crystal; symmetry; system; measured; theory; result
β-Li2SO4; P21/c; -0.75% uniaxial strain along [010]; "Li2SO4 (P21/c): a = 8.474 Å (diffraction, on the paper's own axes); unstrained Li2SO4 (P21/c): density = 2.22 g/cm³ (298 K)"; r2SCAN; "lattice parameter a 8.466 Å; unit-cell parameter b 4.908 Å; calculated density 2.240 g/cm³; average nearest-neighbor distance ⟨d_NN⟩ 1.604 Å; d_min(S–first shell) 1.478 Å; maximum first-shell bond length around sulfur 1.483 Å"
ZrS; P4/nmm; -; a = 3.55, c = 6.31 Å (tetragonal); PBE; "lattice parameter a 3.607 Å; length of lattice vector c 5.536 Å; calculated density 5.685 g/cm³; average nearest-neighbor distance ⟨d_NN⟩ 2.620 Å"